DFT results

crystal & space group & system & method & volume [A^3/atom] & observed \\
\hline
Li₃VRuO₅ & No. 2 & - & PBE+U & 9.2 & - \\
antiperovskite Mn3AlN & Pm-3m & - & PBE & 10.7 & - \\
Fe₃Co₂Ni & No. 65 & +1.5% isotropic strain within the (010) plane & PBE & 11.7 & - \\
kesterite Cu2ZnSnSe4 & I-4 & -0.75% biaxial strain in the (001) plane & PBEsol & 22.5 & unstrained Cu2ZnSnSe4 (I-42m): volume = 22.93 Å³/atom (diffraction) \\
tetragonal HfO₂ & - & +2% isotropic strain within the (001) plane & PBEsol & 11.1 & unstrained HfO2 (P21/c): volume = 11.53 Å³/atom (diffraction) \\
PbBrI & No. 216 & 4 GPa & PET-OMAD-S+D3(BJ) (machine-learned potential) & 31.3 & - \\
NaLaZr2O6 & Pmma & Pmma order with 33% unlike pairs & MACE-MPA-0 (machine-learned potential) & 13.9 & - \\
Sc₃InAl₂N₆ & No. 8 & +1.5% isotropic strain within the (001) plane & SevenNet-l3i5 (machine-learned potential) & 11.0 & - \\
HfZr₂TiSi₄ & No. 25 & 12 GPa & r2SCAN+rVV10 & 15.5 & - \\
rock-salt GaAs & Fm-3m & - & r2SCAN & 18.9 & GaAs (F-43m): volume = 22.59 Å³/atom (diffraction) \\
zinc blende Si₀.₅Ge₀.₅ & - & -0.5% isotropic strain within the (001) plane & LDA & 20.6 & - \\
PbSnS₂ & No. 166 & - & SCAN & 25.4 & - \\
W₃VS₈ & No. 25 & uniaxial strain ε = -1.6% along [100] & GFN1-xTB (tight binding) & 16.3 & - \\
Mn₃Ge & No. 194 & - & PBE & 12.1 & - \\
SrTe2 & Pa-3 & - & PET-OMat-S+D3(BJ) (machine-learned potential) & 39.8 & - \\
Ba₄Hf₃ZrS₁₂ & No. 2 & uniaxial strain ε = -1% along [001] & PBEsol & 23.8 & - \\
wurtzite AlN & P63mc & at 12 GPa & CHGNet 0.3.0 (machine-learned potential) & 10.0 & AlN (P63mc) at ambient pressure: volume = 10.43 Å³/atom (diffraction) \\
ordered Zr₀.₅Ti₀.₅O₂ & No. 123 & - & rigid-ion Morse (force field) & 10.5 & - \\
GaYP2 & P3m1 & - & LDA & 24.7 & - \\
rock salt LiCl & No. 225 & - & revPBE+D3(BJ) & 15.6 & volume = 17.00 Å³/atom (diffraction) \\
MnPd & P4/mmm & - & PBE+rVV10L & 14.5 & volume = 14.84 Å³/atom (diffraction) \\
Pb₂SnS₄ & No. 40 & - & PBE & 27.6 & - \\
HfTi₂VO₈ & No. 6 & - & MACE-MPA-0 (machine-learned potential) & 11.2 & - \\
WPt & No. 123 & - & PBE & 15.6 & - \\